Calculations on TaZn5 (P-62m) (on the lattice of TaAu5) with HSE yield a calculated energy gap of 0.0 eV.
Calculations on HgZn2SSe2 (Cm, no. 8) with PET-MAD-S 1.6 (machine-learned potential) yield a formation energy from the elements of -0.7 eV atom⁻¹.
Calculations on LaCuAuGe2 (I-4m2, no. 119) with GGA-PBEsol yield a formation energy from the elements of -0.6 eV atom⁻¹.
Calculations on Mg3Hf4Zr2 (P-1) with GGA-PBEsol yield an atomic volume of 22 A^3/atom.
Calculations on body-centered cubic V (-1.5% uniaxial deformation along [111]) with BLYP (remark: doubtful: the average over energy may be far from the value at the Fermi level itself, and can even change the other way) yield a DOS within ~0.2 eV of E_F of 1.915 states/eV per atom.
Calculations on YbRu2P2 (I4/mmm, no. 139) with BEEF-vdW yield a DOS within ~0.2 eV of E_F of 0.289 states/eV per atom.
With GGA-PBEsol, we obtain for Sr2AuN (R3m, no. 160) a bulk modulus B_0 of 49 GPa.
Calculations on TaZr2 (P6/mmm) with SOGGA yield a min. optical phonon freq. at Γ (imag. as negative) of 51.74 cm⁻¹.
With GGA-PBEsol, we obtain for BaPtZn2Ga (I4mm, no. 107) a min. optical phonon freq. at Γ (imag. as negative) of 57.35 cm⁻¹.
Calculations on Na2YGaS4 (I-4, no. 82) with r2SCAN+D3(BJ) (remark: doubtful: it relaxed to a cell whose proportions differ from the given one's by over 8%) yield an atomic volume of 25 A^3/atom.
Calculations on LaThN2I (P2_1/m, no. 11) (pressurized to 2 GPa) with r2SCANh yield a calculated minimum direct band gap of 3.234 eV.
Calculations on Ta2Nb2MoP5 (P-6m2) with PET-OMat-S (machine-learned potential) yield a bulk modulus B_0 of 194 GPa.
Calculations on Ga2InAs3 (P3m1) with HSE yield a calculated energy gap of 0.7 eV.
Calculations on Ga3Al2As3P2 (Cm) with HSE yield an atomic volume of 22 A^3/atom.
Calculations on Zr4Ag (I4/mmm) with SG4 yield a DOS within ~0.2 eV of E_F of 0.871 states/eV per atom.
Calculations on SiGe2P4 (Fd-3m, no. 227) with MACE-MPA-0 (machine-learned potential) yield a bulk modulus B_0 of 82 GPa.
Calculations on HfCuAl5 (P4/mmm) with r2SCAN-L yield an atomic volume of 16 A^3/atom.
Calculations on rhombohedral KNbO3 (+1.5% uniaxial deformation along [1-100]) with PET-OMAD-S+D3(BJ) (machine-learned potential) (remark: without LO-TO splitting) yield a highest Γ-point phonon frequency of 568 cm⁻¹. Measurements on unstrained KNbO3 (R3m) find a highest zone-centre phonon of 600 cm⁻¹ (A1(TO) frequency).
With optB88-vdW, we obtain for In2SnS (I-42d, no. 122) (in the unit cell of In2SnSe) a calculated energy gap of 0.0 eV.
With GGA-PBEsol, we obtain for ordered Cd0.4Hg0.6S0.2Te0.8 (Cm, no. 8) (-2.4% [010] uniaxial strain, lateral dimensions fixed) a min. optical phonon freq. at Γ (imag. as negative) of 16.98 cm⁻¹.
Calculations on RbMgInBr6 (P312, no. 149) with GGA-PBEsol (remark: doubtful) yield a directional harmonic mean hole mass ⟨1/m_h*⟩⁻¹ of 1.558 m0.
Calculations on CaC4O4 (I41/amd) with r²SCAN yield a lattice parameter along the a axis of 6.899 Å, a cell parameter along the c axis of 10.21 Å, a calculated density of 2.079 g cm⁻³ and an average nearest-neighbor distance ⟨d_NN⟩ of 1.366 Å. Measurements on CaC4O4 (I41/amd) find a = 6.878, c = 10.201 Å (SrADC type, tetragonal, 300 K, X-ray diffraction).
With GGA-PBEsol, we obtain for FeCo3Pd2 (P2/m, no. 10) a DOS within ~0.2 eV of E_F of 1.040 states/eV per atom, a degree of spin polarisation around E_F of -71.02 %, a modulus of rigidity (Hill average) of 73.83 GPa, a polycrystalline Young's modulus (Hill) of 198.4 GPa, a largest local magnetic moment (spin contribution) of 2.718 Bohr magnetons and a ν (Hill average) of 0.343.
With MACE-MPA-0 (machine-learned potential), we obtain for TaNb2Pd3 (P4/mmm, no. 123) a modulus of rigidity (Hill average) of 69.21 GPa, a polycrystalline Young's modulus (Hill) of 185.9 GPa, a single-crystal elastic constant C11 of 306.4 GPa, a single-crystal elastic constant C12 of 139.2 GPa, a single-crystal elastic constant C13 of 143.4 GPa and a single-crystal elastic constant C33 of 316.6 GPa.